Computed values

monoclinic Rb2Ag2ThO4 in C2/m, no. 12 was studied in MACE-MPA-0 (machine-learned potential), where its average volume per atom equals 20.4 Å³/atom.
Within PET-OMat-S (machine-learned potential), hexagonal HfPt6Si4 in P-6m2, no. 187 is found to have an average volume per atom of 15.6 Å³/atom.
orthorhombic TiIr in Cmcm, no. 63 was studied in PBEsol, where its average volume per atom equals 14.6 Å³/atom. Experiment gives TiIr (P4/mmm) a volume of 15.21 Å³/atom (diffraction).
rhombohedral PbWF6 in R-3, no. 148 was studied in r2SCAN, where its average volume per atom equals 16.7 Å³/atom.
hexagonal Sb2Te in P-3m1, no. 164 (+1.6% uniaxial strain along [1-100]) was studied in LDA, where its average volume per atom equals 30.4 Å³/atom.
tetragonal CuAlSiSe4 in I-4, no. 82 was studied in PBEsol, where its average volume per atom equals 22.0 Å³/atom.
Within PBEsol0, ferroelectric orthorhombic HfO2 is found to have an average volume per atom of 10.9 Å³/atom. When HfO2 (P21/c) is measured, the volume is 11.53 Å³/atom (diffraction).
Within r2SCAN, orthorhombic SrCaSn2O6 in Amm2, no. 38 is found to have an average volume per atom of 12.7 Å³/atom.
orthorhombic AlBAsSb in Pmm2, no. 25 was studied in SCAN, where its average volume per atom equals 20.7 Å³/atom.
Within PBEsol, tetragonal SrWO4 (+0.8% uniaxial strain along [110]) is found to have an average volume per atom of 14.5 Å³/atom.
τ-MnAl in P4/mmm was studied in BEEF-vdW, where its average volume per atom equals 13.3 Å³/atom.
beta-Si3N4 was studied in HSE06, where its average volume per atom equals 10.3 Å³/atom. In experiments on it, the volume is 10.42 Å³/atom (diffraction).
Within HSE06, tetragonal Hf2VMoGa2 in P-4m2, no. 115 is found to have an average volume per atom of 17.0 Å³/atom.
Within LDA, cubic BaLaSc2O6 in Fm-3m, no. 225 is found to have an average volume per atom of 13.2 Å³/atom.
LiBF4 in Cmcm was studied in HSE06, where its average volume per atom equals 11.2 Å³/atom. Measurements on LiBF4 (P3121) find a volume of 12.67 Å³/atom (200 K, diffraction).
Within r2SCAN+D3(BJ), orthorhombic In3AlNSb3 in Amm2, no. 38 is found to have an average volume per atom of 27.6 Å³/atom.